DFT results

At the r2SCAN level, orthorhombic PdNiV₄ [Cmmm] shows a cell volume per atom of 12.9 Å³/atom. At the PBEsol level, SiC [P42/mnm] shows a cell volume per atom of 10.8 Å³/atom. Experiment gives SiC (R3m) a volume of 10.33 Å³/atom (diffraction).